Calculated properties

Compound	Space group	System	Functional	Remark	Result	observed
CsGeClI2	#47	-	PBE	-	volume per atom 39 Å^3/atom	-
In2PAs	#115	shear strain of +2.4% between the [110] and [001] directions	PBEsol	-	strain energy Es 1.813 meV/atom; σ_shear 0.935 GPa	-
Zn5S2Se2Te	#160	under biaxial strain of +1.6% in the (10-10) plane	PET-MAD-S 1.6 (machine-learned potential)	-	strain energy Es 4.154 meV/atom; average in-plane stress (σxx + σyy)/2 (tensile > 0) 1.813 GPa	-
W2Mo2Se7Te	#156	-	HSE06@PBE	-	theoretical E_gap 1.0 eV	-
yttrium scandium aluminum nitride YSc3Al2N6	#8	-	PBE	-	length of lattice vector a 13.42 Å; unit-cell parameter b 3.237 Å; unit cell dimension c 6.575 Å; mass per unit volume 4.338 g cm⁻³; mean NN distance 2.059 Å; lattice angle β of the conventional cell 104.1 degrees	-
scandium indium aluminum nitride Sc3InAlN5	#160	under biaxial strain of +1% in the (0001) plane	r2SCAN	-	theoretical E_gap 1.0 eV	-
cubic NiO	-	P = 15 GPa	MACE-MPA-0 (machine-learned potential)	-	volume per atom 9 Å^3/atom	NiO (Fm-3m) at ambient pressure: volume 9.08 Å³/atom (diffraction)
tantalum molybdenum nitride TaMo3N4	#166	-	r2SCAN	-	volume per atom 10 Å^3/atom	-
HfGeO4	#59	-	PBE	-	formation energy -2.3 eV atom⁻¹	-
zinc-blende SiGe	-	-	HSE06	-	theoretical Eg^dir 2.180 eV	-
cesium rubidium tin iodide CsRbSnI6	#216	-	PBE	-	length of lattice vector a 11.96 Å; mass per unit volume 4.270 g cm⁻³; mean NN distance 3.202 Å	-
hexagonal diamond Si	P63/mmc	+0.8% uniaxial strain along [0001]	LDA	without LO-TO splitting	highest phonon wavenumber at q = 0 (without LO–TO splitting) 507 cm-1	unstrained Si (4-layer polytype, P63/mmc): highest zone-centre phonon 516 cm⁻¹ (powder, Raman at room temperature)
PbOsAs2	R3m	at 4 GPa	PET-OMat-S (machine-learned potential)	-	volume per atom 25 Å^3/atom	-
Hf2GeO6	P-3m1	-	PBEsol	-	conduction-band effective mass 0.80 m₀	-
Hf2ZrSnO8	P1	-	PET-OMat-S (machine-learned potential)	-	volume per atom 12 Å^3/atom	-
In	#139	-	SCAN	-	volume per atom 26 Å^3/atom	volume 26.02 Å³/atom (diffraction)